Computed values

Calculations on SnS2 (space group P-6m2) with r2SCAN+D3(BJ) yield a volume per atom of 23.5 Å³/atom.
Experimentally, O5Ta2 (Pmmm) has a volume of 12.73 Å³/atom (diffraction). Calculations on O5Ta2 (space group Cmmm) (started as Cmmm) with DFT (PBEsol) yield a volume per atom of 13.8 Å³/atom.
With PET-OMAD-S (machine-learned potential), we obtain for TiAlMo5 (space group Fmm2) a volume per atom of 15.2 Å³/atom.
Calculations on D019 InTi3 (+1% biaxial strain in the (0001) plane) with DFT (PBEsol) yield a volume per atom of 17.6 Å³/atom.
In the lab, C4H6I2N2Zn (Cmcm) at ambient pressure shows a volume of 17.37 Å³/atom (220 K, diffraction). Calculations on C4H6I2N2Zn (space group Cmcm) (at 4 GPa) with rVV10 yield a volume per atom of 13.6 Å³/atom.
With r2SCAN+rVV10, we obtain for Br3N3W2 (space group Pm) a volume per atom of 18.9 Å³/atom.
As measured, BaMoO4 (I41/a) has a volume of 16.67 Å³/atom (298 K, diffraction). With r2SCAN meta-GGA, we obtain for tetragonal BaMoO4 a volume per atom of 16.7 Å³/atom.
Calculations on Hg5MgTe6 (space group P3m1) (+1.5% uniaxial strain along [11-20]) with DFT (PBEsol) yield a volume per atom of 34.6 Å³/atom.
With PET-MAD-S 1.6 (machine-learned potential), we obtain for Cl2Rb (space group I4/mmm) (+1.5% biaxial strain in the (110) plane) a volume per atom of 36.4 Å³/atom.
Calculations on CoMoNi2Si4W (space group C2) with PET-MAD-S 1.6 (machine-learned potential) yield a volume per atom of 14.0 Å³/atom.
Calculations on BrGaO3Pb2 (space group P4/nmm) (at 9 GPa) with PET-OMat-S (machine-learned potential) yield a volume per atom of 15.8 Å³/atom.
Calculations on CoPdPt2Sc4 (space group R-3m) with MACE-MPA-0 (machine-learned potential) yield a volume per atom of 17.2 Å³/atom.
With r2SCAN meta-GGA, we obtain for Al3InP3Sb (space group Pmm2) a volume per atom of 23.8 Å³/atom.
With MACE-MPA-0 (machine-learned potential), we obtain for Ag5LaSe4 (space group C2/m) (-0.8% biaxial strain in the (100) plane) a volume per atom of 24.8 Å³/atom.
When TiSe2 (P-3m1) is measured, the volume is 21.80 Å³/atom (diffraction). With vdW-DF2, we obtain for TiSe2 (space group R-3m) a volume per atom of 25.3 Å³/atom.
With DFT (PBEsol), we obtain for Mg3MnO4 (space group Pmmm) a volume per atom of 9.7 Å³/atom.
Calculations on NaS2Tl3 (space group P-4m2) with DFT (PBEsol) yield a volume per atom of 29.1 Å³/atom.
Measurements on LaCuO3 (P4/mmm) at ambient pressure find a volume of 11.59 Å³/atom (diffraction). With DFT-LDA, we obtain for LaCuO3 (space group Pm-3m) (at 4 GPa) a volume per atom of 10.8 Å³/atom.
Calculations on Al4NiRhRu2 (space group P4mm) with HISS+SOC yield a volume per atom of 12.7 Å³/atom.
With DFT (PBEsol), we obtain for C2CdGaNb4 (space group P-6m2) a volume per atom of 14.8 Å³/atom.
Calculations on FeNi4Pt (space group C2/m) with PET-OMat-S (machine-learned potential) yield a volume per atom of 11.8 Å³/atom.
With r2SCAN+D3(BJ), we obtain for C5H5Cl3Hf (space group P21/m) (at 1.5 GPa) a volume per atom of 13.3 Å³/atom.
Calculations on HfSe6Sn2 (space group R-3) with rev-vdW-DF2 yield a volume per atom of 26.2 Å³/atom.
With PET-OMAD-S (machine-learned potential), we obtain for ClK2N2 (space group C2/m) (+2.25% uniaxial strain along [100]) a volume per atom of 23.5 Å³/atom.
With SevenNet-l3i5 (machine-learned potential), we obtain for CoRuSc4 (space group I422) (at 6 GPa) a volume per atom of 18.5 Å³/atom.
With DFT-LDA, we obtain for BiGaO6Te (space group P312) a volume per atom of 12.5 Å³/atom.
With DFT (PBEsol), we obtain for BaNiP2V (space group I-4m2) (-2% biaxial strain in the (001) plane) a volume per atom of 18.3 Å³/atom.
Calculations on As5B6Sb (space group Cm) with PET-OMAD-S (machine-learned potential) yield a volume per atom of 14.3 Å³/atom.
Calculations on F6HgRb2 (space group Fm-3m) (+0.8% uniaxial strain along [001]) with DFT (PBEsol) yield a volume per atom of 18.0 Å³/atom.
Calculations on cubic O6Pb2ScTa (space group Fm-3m) (at 3 GPa) with PET-MAD-S 1.6 (machine-learned potential) yield a volume per atom of 13.2 Å³/atom.
Experimentally, CO2 (Pa-3) has a volume of 14.82 Å³/atom (150 K, diffraction). Calculations on CO2 (space group Cmce) with optB88-vdW yield a volume per atom of 13.6 Å³/atom.
With SevenNet-l3i5+D3(BJ) (machine-learned potential), we obtain for Cl4Hf2SeTe3 (space group Cm) a volume per atom of 27.1 Å³/atom.